compound  symmetry  functional  volume [Å³/atom]  experimental value
La2CrReN6  Fm-3m  DFT (PBEsol)  11  -
FeTlSe<sub>2</sub>  Pna2<sub>1</sub>  DFT (r2SCAN)  29  FeTlSe2 (C2/m): volume 25.75 Å³/atom (diffraction)